DFT results

Compound & Space group & System & Functional & Remark & Result & measured \\
\hline
rhombohedral Cd$_4$BeSTe$_4$ & R3m, rhombohedral & - & r²SCAN & - & ΔE$_f$ -0.5 eV/atom & - \\
alpha-As$_2$Te$_3$ & C2/m, monoclinic & under uniaxial strain of +2% in the [001] direction & rev-vdW-DF2 & - & cell volume per atom 29 Å^3/atom & unstrained As2Te3 (C2/m): volume = 28.35 Å³/atom (300 K, diffraction) \\
In3Bi3Se7S & R3m & - & r²SCAN & - & cell volume per atom 30 Å^3/atom & - \\
tetragonal BaSrCa$_2$P$_2$O & I4mm, tetragonal & - & r²SCAN & - & stiffness matrix element C13 26.56 GPa; stiffness matrix element C33 95.92 GPa; stiffness matrix element C44 31.21 GPa; Voigt-Reuss-Hill Poisson ratio ν$_{VRH}$ 0.218; v$_L$ (polycrystal) 5.437 km/s; aggregate shear-wave velocity V$_S$ 3.265 km/s & - \\
tetragonal NbRu$_2$Cu & P4/mmm, tetragonal & - & PET-OMat-S (machine-learned potential) & - & cell volume per atom 14 Å^3/atom & - \\
cubic Ni$_2$O$_3$ & Ia$\bar{3}$, cubic & - & GGA-PBEsol & doubtful & cell volume per atom 9 Å^3/atom & - \\
tetragonal Hg$_2$Cd$_2$S$_3$Se & P4/mmm, tetragonal & - & MACE-MPA-0 (machine-learned potential) & - & bulk elastic modulus 65 GPa & - \\
α-CF$_4$ & C2/c, monoclinic & under 1 GPa & DFT-LDA & doubtful & harmonic mean of the directional hole effective masses 6.008 m₀ & - \\
Mo2Pt2Se5Te3 & Pm & on the lattice of Hf2Pt2Se5Te3 & rev-vdW-DF2 & - & N(E) within ~0.4 eV of E$_F$ 0.680 states/eV per atom; spin polarization around the Fermi energy 2.08 %; largest local magnetic moment (spin contribution) 0.707 μ_B & - \\
orthorhombic LaZrNO$_2$ & Pmma, orthorhombic & - & r²SCAN & - & average electron effective mass 0.55 m₀ & - \\
monoclinic MgHgZn$_2$Te$_4$ & C2, monoclinic & - & PBE0 & doubtful: it includes the strain energy of another functional's geometry & ΔE relative to the I$\bar{4}$2m configuration -5.501 meV atom⁻¹ & - \\
beta-RbCuC$_2$ & - & - & rSCAN & - & ΔE$_f$ 0.2 eV/atom & - \\
trigonal NaAgBaFeV$_2$O$_8$ & P3m1, trigonal & (0001) biaxial strain, ε = -1% & r²SCAN & - & E$_{strained}$ − E$_{unstrained}$ 1.813 meV atom⁻¹; average in-plane stress (tensile positive) -2.134 GPa & - \\
monoclinic HfTi$_3$S$_8$ & C2/m, monoclinic & - & MACE-MPA-0 (machine-learned potential) & doubtful: it relaxed to a cell whose proportions differ from the given one's by over 8% & VRH shear modulus G 29.82 GPa; Young's modulus E in the Hill approximation 79.32 GPa; Voigt-Reuss-Hill Poisson ratio ν$_{VRH}$ 0.330; v$_L$ (polycrystal) 5.469 km/s; aggregate shear-wave velocity V$_S$ 2.755 km/s; Θ$_D$ (elastic) 336.7 K & - \\
C10H12Cl2CuN4O2 & P-1 & - & r²SCAN & doubtful: it includes the strain energy of another functional's geometry & ΔE$_f$ -0.2 eV/atom & - \\
MgK2SiSe4 & I-42m & - & r²SCAN & - & cell volume per atom 31 Å^3/atom & - \\
tetragonal CaAg$_2$SnS$_4$ & I$\bar{4}$2m, tetragonal & - & r²SCAN & - & average electron effective mass 0.26 m₀ & - \\
triclinic PdO$_2$F$_2$ & P$\bar{1}$, triclinic & under 1 GPa & GW (G0W0@r2SCAN) & - & calculated min. direct gap 2.644 eV & - \\
tetragonal MnCuZn$_6$ & P4/mmm, tetragonal & (001) biaxial strain, ε = +2% & PBEsol+DMFT & - & largest long-lived d-shell local moment in the paramagnetic state 2.671 μ_B; largest instantaneous d-shell magnetic moment 2.961 μ_B & - \\
orthorhombic Fe$_3$Co$_3$Pt$_2$ & Fmmm, orthorhombic & (010) biaxial strain, ε$_∥$ = -2.25%, ε$_⊥$ = 0 & GGA-PBEsol & - & N(E) within ~0.2 eV of E$_F$ 1.062 states/eV per atom; spin polarization around the Fermi energy -25.11 %; largest local magnetic moment (spin contribution) 2.623 μ_B; average in-plane stress (tensile positive) -12.41 GPa & - \\
monoclinic Hf$_5$TiRh$_8$In$_2$ & P2/m, monoclinic & (100) biaxial strain, ε = +2.4% & PET-OMAD-S (machine-learned potential) & - & E$_{strained}$ − E$_{unstrained}$ 13.94 meV atom⁻¹; average in-plane stress (tensile positive) 5.439 GPa & - \\
rhombohedral La$_4$RhAu$_2$In & R$\bar{3}$m, rhombohedral & under 4.5 GPa & GGA-PBEsol & - & N(E) within ~0.2 eV of E$_F$ 0.702 states/eV per atom & - \\
orthorhombic SrCu$_2$O$_3$ & Cmmm, orthorhombic & applied [001]–[010] shear of +1.2% & r²SCAN & - & N(E) within ~0.2 eV of E$_F$ 0.309 states/eV per atom; E$_{strained}$ − E$_{unstrained}$ 0.123 meV atom⁻¹; τ$_{shear}$ 0.228 GPa & - \\
tetragonal Ca$_2$MgPt$_4$Al$_3$ & P$\bar{4}$m2, tetragonal & - & TASK & - & N(E) within ~0.2 eV of E$_F$ 0.387 states/eV per atom & - \\